SCAN gives InAl2Sb3 [P3m1] a calculated lowest direct bandgap of 0.801 eV.
rVV10 predicts that N_{O} in montroydite (HgO) [Pnma] (1 out of 16) has a substitution energy of 3.6 eV.
As measured, In0.75Ga0.25P (P63mc) has a band gap of 1.6 eV (nanostructure, 10 K, photoluminescence assigned to band-to-band emission). DFT (PBEsol) gives Sn_{In} (site 1 of 2) in In3GaP4 [Amm2] (8.33% Sn doping) a calculated widest band gap in the vicinity of the Fermi level of 0.509 eV and a calculated E_gap (HOMO-LUMO) of 0.000 eV.
DFT (PBE) gives Rb2ClBr [P4/mmm] a volume per atom of 40 Å^3/atom.
r²SCAN+D4 predicts that a sheet of La2C2IBr has a work function Φ of 4.6 eV.
DFT (PBEsol) predicts that beta-Al2TiO5 has a volume per atom of 10 Å^3/atom.
In experiments on SiO2 (quartz, P3121), the mean surface energy is 0.78 J/m² (powder). PBE+D3(BJ) gives alpha-quartz SiO2(0001) [P3221] (5.5 Å slab) (remark: doubtful: it includes the strain energy of another functional's geometry) a surface energy of 2.2 J/m2.
DFT (PBE) predicts that neutral V_{Au} (next to 9 Au and 3 Sn) in zeta′-Au5Sn (24-site supercell) has an electronic DOS in a window of about ±0.4 eV centered on the Fermi energy of 0.298 states/eV per atom.
DFT (PBEsol) predicts that a sheet of PbBr2 [P63mc] (2 layers) has an ionization potential of 6.7 eV.
DFT (PBE) gives C16 Al2Cu(100) (12.0 Å slab) an electronic DOS in a window of about ±0.2 eV centered on the Fermi energy of 0.357 states/eV per atom.
DFT (PBEsol) predicts that Pd3IrPt2Ge3 [Pm] has a volume per atom of 15 Å^3/atom.
optB86b-vdW predicts that W2Se3Te [P21/m] has a harmonic mean of the directional hole effective masses of 1.002 m_e.
DFT-LDA predicts that neutral V_{Si} (site 2 of 7) in SnSi7 [Pm] (-1% biaxial strain in the (001) plane ({10-10} of the parent hexagonal lattice), 32-atom supercell, Sn-rich conditions) (remark: doubtful: it includes the strain energy of another functional's geometry) has a formation energy E_f of 1.5 eV.
SevenNet-0 (machine-learned potential) predicts that neutral V_{Si} (site 1 of 11) in GeSi11 [P3m1] (Si-rich limit, 48-atom supercell) has a formation energy E_f of 2.4 eV.
DFT (PBEsol) predicts that neutral V_{Ge} in rutile GeO2 (24-site supercell) (remark: doubtful: the moment doesn't fit the electron count, so bands are partly filled on this k-mesh) has a net spin magnetisation per cell of 3.667 Bohr magnetons and a largest atomic spin magnetic moment of 0.360 Bohr magnetons.
DFT (PBEsol) gives ScGa2AlO6 [R3] an elastic stiffness coefficient c44 of 89.14 GPa, a highest Γ-point phonon frequency of the simulation cell of 674.9 1/cm, a Voigt-Reuss-Hill Poisson ratio ν_VRH of 0.303, a polycrystalline longitudinal sound velocity of 8.099 km/s, a v_t (polycrystal) of 4.302 km/s and a Debye temperature derived from elastic moduli of 666.2 K.